Cu2FeSnSe4 (space group I-42m) | GGA-PBE | E_f -0.25 eV atom⁻¹; vs expt.: formation enthalpy -254 kJ/mol (298.15 K, calorimetry of direct synthesis from the elements)
monoclinic Cd2InLiSe4 (space group No. 7) | r2SCAN+rVV10 | magnetic moment per atom 0.00 μB/atom
monoclinic O5V3 (space group No. 9) | r2SCAN+U | theoretical energy band gap 0.28 eV; vs expt.: O5V3 (monoclinic, low-temperature, P2/c): optical gap 0.62 eV (below the 430 K transition, optical data)
Hg2PtO4 (space group Pbam), no spin | r2SCAN+D4 | atomic volume 12.9 Å³ per atom
trigonal Cs2H17 (space group No. 143) | DD-r2SCANH with spin-orbit coupling | offset of the lowest direct gap above the band gap computed with DD-r²SCANH 0.12 eV
hexagonal As7Fe3Na2Ni9 (space group No. 174), double counting: fixed, kelvin: 600 | PBEsol+DMFT at 600 K with a fixed double counting, paramagnetic | gap in the paramagnetic DMFT spectral function 0.0 eV | correlation-induced mass enhancement calculated with DMFT 1.8 | DMFT electronic specific heat coefficient per formula unit 55.1 mJ/(mol K²) | largest long-time local moment (z component, paramagnetic DMFT) 0.9 μB | maximum DMFT instantaneous local moment √⟨m_z²⟩ 2.01 μB
Sr2Pb(PO4)2 (space group R-3m) | HSE | theoretical direct band gap 6.25 eV
Cs2Se (space group Fm-3m) | r2SCAN+rVV10 | E_f -1.30 eV atom⁻¹
cubic F6NaRu (space group No. 216) | r²SCAN | atomic volume 15.2 Å³ per atom
tetragonal BH4LiO4 (space group No. 82) | r²SCAN | atomic volume 7.7 Å³ per atom; vs expt.: BH4LiO4 (Pbca): volume 7.76 Å³/atom (120 K, diffraction)
monoclinic CaCs2Sn4 (space group No. 15) | r²SCAN | E_f -0.42 eV atom⁻¹
BaMn2Si2 (space group I4/mmm) | r²SCAN | max. atomic moment 3.83 μB | saturation magnetic polarisation Js 0.00 T | absolute value of the spin polarization at EF 0.0 % | E(lowest non-FM order) − E(FM) -155.2 meV per magnetic atom